Calculated properties

[GGA-PBE] delta-hafnium nitride: volume = 11.8 Å³/atom [experimental value: volume 11.53 Å³/atom (diffraction)]
[SevenNet-0 (machine-learned potential)] orthorhombic-I hafnium oxide: volume = 11.7 Å³/atom [experimental value: volume 11.04 Å³/atom (diffraction)]
[GGA-PBE] MnHgSSe (P3m1): volume = 25.9 Å³/atom
[r²SCAN] cubic boron phosphide: volume = 11.7 Å³/atom [experimental value: volume 11.68 Å³/atom (diffraction)]
[MACE-MPA-0 (machine-learned potential)] Bi₂RuFeO₆ (R3), -1% biaxial strain in the (0001) plane: volume = 12.9 Å³/atom
[PET-MAD-S 1.6 (machine-learned potential)] LaAl₆ (Pm-3m): volume = 31.6 Å³/atom
[GGA-PBE] δ-tungsten mononitride (P-6m2), +0.8% biaxial strain in the (0001) plane: volume = 10.5 Å³/atom [experimental value: unstrained WN (P-6m2): volume 10.23 Å³/atom (diffraction)]
[vdW-DF] B2 iron monosilicide: volume = 11.0 Å³/atom
[GGA-PBE] Ga2AlSb3 (P3m1): volume = 30.1 Å³/atom
[MACE-MPA-0 (machine-learned potential)] VMoN2 (P-6m2): volume = 9.5 Å³/atom
[GGA-PBE] TaCo₂ (Fd-3m): volume = 12.6 Å³/atom [experimental value: volume 12.59 Å³/atom (diffraction)]
[GGA-PBEsol] ordered Hg₀.₂₅Zn₀.₇₅S₀.₅Te₀.₅ (P3m1): volume = 24.9 Å³/atom
[GGA-PBE] MgZn4S4Se (R3m), +4.5% uniaxial strain along [0001]: volume = 21.9 Å³/atom
[PET-OMAD-S (machine-learned potential)] AuB₃P₃ (Pm): volume = 16.2 Å³/atom
[PET-OMat-S (machine-learned potential)] Rh₃Ge (Pm-3m): volume = 14.2 Å³/atom
[SevenNet-l3i5 (machine-learned potential)] Ta₂TiCo₉ (P-3m1), -1.2% uniaxial strain along [0001]: volume = 11.9 Å³/atom
[GGA-PBEsol] CuSbOSe (R3m), at 2 GPa: volume = 17.6 Å³/atom
[GFN1-xTB (tight binding)] ordered In₀.₅Al₀.₅P (P-4m2), -1% uniaxial strain along [110]: volume = 23.7 Å³/atom
[GGA-PBEsol] ordered Ta₀.₅Nb₀.₅Co₃ (P4/mmm), +1% uniaxial strain along [100]: volume = 11.6 Å³/atom
[PET-OMat-S (machine-learned potential)] Cd₃Pr (R-3m): volume = 24.9 Å³/atom
[r²SCAN] Cd₂Ge₂N₃I₃ (R3): volume = 24.6 Å³/atom
[PW91] ordered Zn₀.₂₅Cd₀.₇₅O (P-43m): volume = 15.5 Å³/atom
[PET-OMAD-S+D3(BJ) (machine-learned potential)] AlBNAs (P-6m2), at 3 GPa: volume = 13.5 Å³/atom
[r²SCAN] W3MoSi8 (P2/m), +1.5% biaxial strain in the (010) plane: volume = 13.8 Å³/atom
[MACE-MPA-0+D3(BJ) (machine-learned potential)] ordered GaP₀.₈As₀.₂ (R3m), at 0.5 GPa: volume = 20.6 Å³/atom
[rev-vdW-DF2] InPO₃ (R3m), -0.75% uniaxial strain along [11-20]: volume = 11.9 Å³/atom
[r²SCAN] ordered Ga₀.₂Al₀.₈As (Cm), -3% uniaxial strain along [001]: volume = 22.4 Å³/atom
[r2SCAN+rVV10] ordered Ge₁.₅Si₀.₅C (P3m1), at 2 GPa: volume = 14.9 Å³/atom
[DFT-LDA] Mn2Al2PbSi (P4mm), spins alternating (110) planes: volume = 15.4 Å³/atom
[GGA-PBEsol] MgRuSn4 (I4/mcm): volume = 21.7 Å³/atom [experimental value: volume 21.21 Å³/atom (diffraction)]
[GGA-PBE] Zn₂HfGeO₆ (R3): volume = 10.9 Å³/atom
[GGA-PBE] ordered PtGe₀.₅Si₀.₅ (P4/mmm), at 2 GPa: volume = 15.6 Å³/atom